Calculated properties

Sc2PdSi2 (P4/mbm, No. 127) / HSE / volume per atom 16.8 Å3/atom
Ca2BiSb2 (Immm, No. 71) / LDA / volume per atom 28.7 Å3/atom
InAl2GaAs2Sb2 (Pm, No. 6), +0.75% equibiaxial strain in (010) / MS0 / calculated minimum direct band gap 0.333 eV
GeSnO4 (P2_1/c, No. 14) / r²SCAN (remark: without LO-TO splitting) / top zone-centre optical mode 803 cm⁻¹
HfGeO4 (Cmmm) / MS2 / calculated minimum direct band gap 1.942 eV
Y2Ir2Li (Immm, No. 71) / GGA-PBEsol (remark: without LO-TO splitting) / top zone-centre optical mode 465 cm⁻¹
Be5Zr (P6/mmm, No. 191) / WC / calculated E_gap 0.00 eV
CdGeP2 chalcopyrite, -1% equibiaxial strain in (110) / HISS / volume per atom 21.8 Å3/atom; vs measured: unstrained CdGeP2 (I-42d): volume 22.15 Å³/atom (diffraction)
CsKAg2O4 (C2, No. 5) / LDA (remark: doubtful: it relaxed to a cell whose proportions differ from the given one's by over 8%) / bulk modulus B0 34 GPa
Rb2PtF4Cl2 (I4/mmm, No. 139) / r²SCAN / volume per atom 20.6 Å3/atom
LiF (Fm-3m, No. 225) / PET-MAD-S 1.6 (machine-learned potential) / volume per atom 8.0 Å3/atom; vs measured: volume 8.17 Å³/atom (diffraction)
AlRuAs (P4/nmm, No. 129) / HSE (remark: without LO-TO splitting) / top zone-centre optical mode 407 cm⁻¹
GeBiTe2Se (C2, No. 5) / r2SCAN+D3(BJ) / hole conductivity effective mass (directional harmonic mean) 0.383 mₑ / highest zone-center phonon frequency of the computed cell 299.9 cm⁻¹ / mixing energy relative to GeBiTe3 and GeBiSe3 in the P-31m structure 7.464 meV/atom
PtAl4Ga (P4/mmm, No. 123) / HSE / DOS within ~0.2 eV of EF 0.222 states/eV per atom
Mg4TeS2Se (Pmm2) / GGA-PBEsol / volume per atom 25.8 Å3/atom
Cs2Sr2PAs (P4mm) / PBEsol+D3(BJ) / volume per atom 36.5 Å3/atom
MnMo3S8 (R-3m, No. 166) / HSE / DOS within ~0.4 eV of EF 0.368 states/eV per atom / near-EF spin polarization 21.14 % / maximum spin magnetic moment on a single atom 3.498 Bohr magnetons
Cr2PdNi3P3 (Amm2, No. 38) / r²SCAN / average distance from Cr to its 11 nearest neighbors 2.621 angstrom
2H-SnS2, +1.5% shear, axes [1-100] and [0001] / r2SCAN+D3(BJ) (remark: doubtful: the differences between the cells may be largely numerical noise or rounding) / c-axis component of the lattice thermal conductivity tensor at 300 K 2.135 W/(m K); vs measured: SnS2 (P-3m1): thermal conductivity 3.45 W/(m K) (nanostructure, 16 nm, in the basal plane, 295 K, microfabricated thermoelectric measurement platform)
PdPt5 (C2/m, No. 12) / r²SCAN / softest optical mode frequency at q = 0 (negative if unstable) 63.39 cm⁻¹
BaMgTe2 (R-3m, No. 166) / TASK / calculated minimum direct band gap 3.581 eV
Cd2Cl3Br (Pmm2, No. 25) / HSE06+D3(BJ) / volume per atom 25.8 Å3/atom
Li2CaMgBr4Cl2 (P1, No. 1) / GLLB-SC / calculated minimum direct band gap 8.074 eV
TaVWRu (P4mm, No. 99), -1.5% [110] uniaxial strain / PET-MAD-S 1.6 (machine-learned potential) / softest optical mode frequency at q = 0 (negative if unstable) 124.6 cm⁻¹